Calculated properties

According to PET-OMat-S (machine-learned potential), InAlS3 in R3c has a ΔE_f of -0.7 eV atom⁻¹.
According to PBE, Ge2ZrTiO8 in P2 has a ΔE_f of -2.4 eV atom⁻¹.
According to LDA, PbSnSe2Te in R3m (remark: doubtful: it includes the strain energy of another functional's geometry) has a ΔE_f of -0.2 eV atom⁻¹.
At the PBEsol level, Sr2ZrSnO6 in P4/mbm (remark: doubtful: it includes the strain energy of another functional's geometry) shows a ΔE_f of -2.9 eV atom⁻¹.
At the PBEsol level, TiFe in Pm-3m shows a ΔE_f of -0.5 eV atom⁻¹. Experimentally, it has a formation enthalpy of -45 kJ/mol (298 K, solution calorimetry in liquid Al).
According to PBE, Al2NiNb in No. 119 has a ΔE_f of -0.3 eV atom⁻¹.
According to MACE-MPA-0 (machine-learned potential), Hg4ZnS5 in R3m has a ΔE_f of -0.2 eV atom⁻¹.
At the r²SCAN+rVV10 level, PdPtSe2S2 in No. 2 (remark: doubtful: it includes the strain energy of another functional's geometry) shows a ΔE_f of -0.4 eV atom⁻¹.
According to WC, Fe3Pt4Ni5 in Pmmm (remark: doubtful: it includes the strain energy of another functional's geometry) has a ΔE_f of -0.2 eV atom⁻¹.
At the PBE level, SnGe4C in No. 156 shows a ΔE_f of 0.5 eV atom⁻¹.
At the PBEsol level, W3Fe in No. 225 shows a ΔE_f of 0.2 eV atom⁻¹.
At the MACE-MPA-0 (machine-learned potential) level, Y2Ge2O7 in No. 12 shows a ΔE_f of -2.8 eV atom⁻¹.
At the PBEsol+D3(BJ) level, an ultrathin sheet of Sn2SiGeSe4S4 shows a ΔE_f of -0.3 eV atom⁻¹.
At the PET-OMAD-S (machine-learned potential) level, Al2MgS4 in No. 227 shows a ΔE_f of -1.2 eV atom⁻¹.
According to SevenNet-0 (machine-learned potential), rhombohedral AlBiO3 has a ΔE_f of -2.1 eV atom⁻¹.
According to LDA, PtSe in No. 84 (remark: doubtful: it includes the strain energy of another functional's geometry) has a ΔE_f of -0.3 eV atom⁻¹.
At the PET-OMAD-S (machine-learned potential) level, Al4CuRh in No. 97 shows a ΔE_f of -0.4 eV atom⁻¹.
According to PET-MAD-S 1.6 (machine-learned potential), PtZrS2Te2 in No. 6 (remark: doubtful: it includes the strain energy of another functional's geometry) has a ΔE_f of -0.9 eV atom⁻¹.
At the rSCAN level, Sn5SiGe6 in No. 156 shows a ΔE_f of 0.1 eV atom⁻¹.
According to RPBE, ZrTiN in Pmn21 (remark: doubtful: it includes the strain energy of another functional's geometry) has a ΔE_f of -1.1 eV atom⁻¹.
According to PBEsol+D3, Al3GaPSbAs2 in No. 6 (remark: doubtful: it includes the strain energy of another functional's geometry) has a ΔE_f of -0.3 eV atom⁻¹.
At the rev-vdW-DF2 level, NiPtFeMn in No. 99 (remark: doubtful: it includes the strain energy of another functional's geometry) shows a ΔE_f of -0.1 eV atom⁻¹.
At the SevenNet-0 (machine-learned potential) level, MoTiC2 in No. 166 shows a ΔE_f of -0.5 eV atom⁻¹.
According to RPBE, Cd3CaRb4Cl12 in No. 229 (remark: doubtful: it includes the strain energy of another functional's geometry) has a ΔE_f of -1.8 eV atom⁻¹.
According to rev-vdW-DF2, TiHfN in No. 65 (remark: doubtful: it includes the strain energy of another functional's geometry) has a ΔE_f of -1.5 eV atom⁻¹.
At the MS2 level, an ultrathin sheet of Ga8TeSe3S4 (remark: doubtful: it includes the strain energy of another functional's geometry) shows a ΔE_f of -0.6 eV atom⁻¹.
At the MACE-MPA-0 (machine-learned potential) level, CrTiSe2 in No. 164 shows a ΔE_f of -0.7 eV atom⁻¹.
According to SevenNet-l3i5 (machine-learned potential), Sn2Ge3Se2Te2S in Cm has a ΔE_f of -0.2 eV atom⁻¹.
According to MACE-MPA-0 (machine-learned potential), Ca4Se3SO12 in No. 6 has a ΔE_f of -2.1 eV atom⁻¹.
At the PET-OMat-S (machine-learned potential) level, CsCl-type SiRu in No. 221 shows a ΔE_f of -0.6 eV atom⁻¹. Measurements on SiRu (phase not stated) find a formation enthalpy of -67 kJ/mol (298 K).
At the AM05 level, FeCrTe2 in No. 164 (remark: doubtful: it includes the strain energy of another functional's geometry) shows a ΔE_f of 0.0 eV atom⁻¹.
At the rSCAN level, Cs2NaScF6 in Fm-3m (remark: doubtful: it includes the strain energy of another functional's geometry) shows a ΔE_f of -3.6 eV atom⁻¹.